DFT results

* ordered CdSe$_{0.25}$S$_{0.75}$ (space group No. 31), substitutional P impurity at the S site: the study of a defect (r²SCAN+rVV10, against HSE06's band edges, with one trapped carrier's self-interaction removed) formation energy of the defect with the Fermi level at mid-gap, under growth conditions that favour it 1.12 eV
* Ta$_3$Zn$_2$N (space group No. 213): DFT-r2SCAN density ρ 13.61 g/cm³, E$_{hull}$ (compound itself excluded from the hull) 14 meV/atom, cohesive energy E$_c$ 5.88 eV per atom, DOS(E$_F$) 0.16 per eV per atom
* NiIrSi (space group Pnma): DFT-r2SCAN shear modulus of elasticity 79 GPa, E 217 GPa
* ZnGa$_2$GeN$_4$ (space group No. 31), (1 1 0)-oriented surface: r²SCAN+rVV10 semilocal EA 3.72 eV, semi-local DFT ionization potential (IP) 6.04 eV
* Zr$_2$CdN (space group No. 63): DFT-r2SCAN density ρ 7.54 g/cm³, E$_{hull}$ (compound itself excluded from the hull) -19 meV/atom, cohesive energy E$_c$ 5.40 eV per atom, DOS(E$_F$) 0.48 per eV per atom
* Mg$_2$ZnO$_3$ (space group No. 36): r²SCAN+U, scaled to measurement E$_{em}$(Mn²⁺) from r²SCAN+U 2.44 eV
* ZnZr$_8$N$_4$ (space group No. 87): DFT-r2SCAN magnetization M 0.00 μB per atom
* Ta$_5$S$_8$ (space group No. 12): r²SCAN+rVV10 magnetization M 0.00 μB per atom
* wurtzite ZnS (space group P63mc): r²SCAN+rVV10 volume per atom 19.4 Å³/atom [experimental value: volume = 19.81 Å³/atom (diffraction)]
* Rb2SnTe5 (space group I4/mcm), (100) surface: r²SCAN+rVV10 E$_{surf}$ 0.28 J/m^2
* Ba$_3$LaO$_4$ (space group No. 12): DFT-r2SCAN magnetization M 0.00 μB per atom
* CeCu2In (space group Fm-3m), (310) surface: DFT-r2SCAN electron work function 3.58 eV
* AlGeTe$_3$ (space group No. 162), (0001)-oriented surface: DFT-r2SCAN E$_{surf}$ 0.03 J/m^2
* monoclinic silver(I) carbonate, (1 0 -1)-oriented surface: DFT-r2SCAN E$_{surf}$ 0.19 J/m^2
* CuAu$_6$In$_2$ (space group No. 136): DFT-r2SCAN incompressibility 130 GPa
* Hf$_4$ZnN$_2$ (space group No. 63): DFT-r2SCAN elongation of the equilibrium crystal shape 1.09, flatness of the equilibrium crystal shape 1.01, surface area fraction of the dominant form on the equilibrium crystal shape 43 %, weighted surface energy of the Wulff shape 2.08 J/m^2, formation energy of a 5 nm nanoparticle -0.986 eV per atom, sphericity of the equilibrium crystal shape 0.92
* jacobsite (Mn ferrite), (1 0 0)-oriented surface, on: cation: r²SCAN+U energy of adsorption of H$_2$O at a metal or metalloid ion site -1.22 eV
* MgZrO$_3$ (magnesium zirconium trioxide) (space group No. 161), (01-12)-oriented surface: r²SCAN+rVV10 (remark: may be polar) E$_{surf}$ 2.09 J/m^2
* Zr8N7 (space group C2/m), interstitial Cl: DFT-r2SCAN (remark: with one N atom pushed out of its site) effective volume of one added chlorine atom 12.3 Å^3
* SnGe$_2$O$_6$ (space group No. 15): DFT-HSE06 magnetization M 0.00 μB per atom
* GeAs$_2$Te$_4$ (space group No. 166): r²SCAN+D4 incompressibility 37 GPa
* Sr2CoTeO6 (space group P21/c): DFT-HSE06 calculated electronic band gap 3.14 eV
* Mn$_3$Fe$_2$ (space group No. 166), (01-15)-oriented surface: DFT-r2SCAN E$_{surf}$ 1.65 J/m^2
* Bi$_2$GaO$_5$ (space group No. 9), (1 1 1)-oriented surface: DFT-r2SCAN E$_{surf}$ 0.66 J/m^2